First-principles data

* LaLuMgSe4 in I4mm, No. 107: MACE-MPA-0 (machine-learned potential) cell volume per atom 26 Å^3/atom
* AsGa6P5 in C222, No. 21: GFN1-xTB (tight binding) cell volume per atom 23 Å^3/atom
* ordered ZnSe0.75S0.25 in P-43m, No. 215: rev-vdW-DF2 cell volume per atom 23 Å^3/atom
* O3TiZn in C2/m, No. 12, using the ZnSnO3 cell parameters: PBE+D3(BJ) ⟨dNN⟩ 1.926 Å, mean distance between the titanium site and the 6 closest atoms 2.020 Å
* Nb3W3Zn4 in Amm2, -3.6% biaxial strain in the (010) plane: DFT (PBE) longest center-to-vertex distance in the Nb coordination polyhedron 2.933 Å, out-of-plane strain normal to (010) 3.140 %
* MgZnSi2O6 in R3: PET-OMAD-S (machine-learned potential) (remark: without LO-TO splitting) highest-frequency Γ mode without LO–TO splitting 770 cm^-1
* O3VY in Pm-3m, No. 221: DFT (PBE) (remark: not the ground state) lowest zone-centre optic mode frequency (negative when imaginary) -113.8 cm^-1
* Li2O7W2 in P-1, No. 2, (001) biaxial strain, ε∥ = +2%, ε⊥ = 0: PET-OMat-S (machine-learned potential) E_strain 4.855 meV/atom, direction-averaged in-plane stress σip (positive for tension) 2.825 GPa
* HgSe2Sn, 2D sheet: HSE06@PBE calculated direct gap Eg,dir 2.290 eV
* Co in Fd-3m: EAM (force field) polycrystalline shear modulus in the Voigt-Reuss-Hill approximation 74.59 GPa, Young's modulus (Voigt–Reuss–Hill average) 198.9 GPa, energy with respect to the hexagonal close-packed structure 273.5 meV/atom [experimental value: Co (P63/mmc): shear modulus = 80 GPa (298 K), Young's modulus = 211 GPa (in tension)]
* SSeW in P3m1, No. 156: PBE+D3(BJ) configurational energy relative to the ordered P-6m2 structure containing 30% unlike pairs -3.264 meV/atom
* Cd3Pr in R-3m, +2% biaxial strain in the (0001) plane, other dimensions held: PET-OMat-S (machine-learned potential) E_strain 6.690 meV/atom, direction-averaged in-plane stress σip (positive for tension) 2.030 GPa
* hcp Ru in P63/mmc, +3.38% shear strain between [0001] and [1-100]: RPBE N(E) within ~0.2 eV of EF 0.857 states/eV per atom, average electron speed at the Fermi level 6.471 10⁵ m/s, E_strain 8.701 meV/atom, shearing stress 5.909 GPa
* C2VW in Pmm2, No. 25: r2SCAN meta-GGA E_f -0.2 eV per atom
* O2Sn in P63mc, No. 186: HSEsol calculated VBM–CBM gap 3.1 eV [experimental value: O2Sn (rutile, P42/mnm): band gap = 3.8 eV (powder, UV-vis-NIR diffuse reflectance)]
* Bi2Pd in I4/mmm, No. 139, under uniaxial strain of -1.2% in the [110] direction: DFT-LDA calculated VBM–CBM gap 0.0 eV [experimental value: unstrained Bi2Pd (β, I4/mmm): band gap = 0 eV (a metal, no gap)]
* cubic perovskite BaH3Li: DFT (PBEsol) polycrystalline shear modulus in the Voigt-Reuss-Hill approximation 42.59 GPa, Young's modulus (Voigt–Reuss–Hill average) 95.28 GPa, elastic stiffness constant C11 95.21 GPa, elastic stiffness constant C12 14.84 GPa, elastic stiffness constant C44 44.27 GPa
* Nb2SiC in P4/mmm: r2SCAN meta-GGA B0 205 GPa
* Al2PSb in P-4m2, +2.4% uniaxial strain along [100]: HSE06 hybrid DFT calculated VBM–CBM gap 1.1 eV
* ordered AlP0.4As0.6 in R3m, No. 160, (0001) biaxial strain, ε = -0.5%: r2SCAN meta-GGA electron effective mass 0.32 m_0
* ordered Al0.5Ga0.5As in P-4m2, No. 115, (001) biaxial strain, ε = +1.6%: DFT (PBEsol) (remark: without LO-TO splitting) highest-frequency Γ mode without LO–TO splitting 374 cm^-1
* CrN2W in Pmm2, No. 25, uniaxial strain ∥ [010]: +2%, transverse dimensions constant: revPBE calculated VBM–CBM gap 0.0 eV
* C2Hf3N2V in R3m, No. 160: DFT (PBEsol) N(E) within ~0.2 eV of EF 0.328 states/eV per atom
* Mn3O8W in C2/m, No. 12: r2SCAN meta-GGA total magnetic moment per atom 0.4 μB/atom